Calculated properties

- cubic perovskite CdCsBr3 (Pm-3m, #221): PBEsol mean atomic volume 33.0 Å3/atom [experiment: volume = 30.28 Å³/atom (diffraction)]
- (1 0 0) AgCsF3 surface (I4/mcm, #140), t_film = 9.5 Å: r2SCAN surface energy γ 0.35 J m-2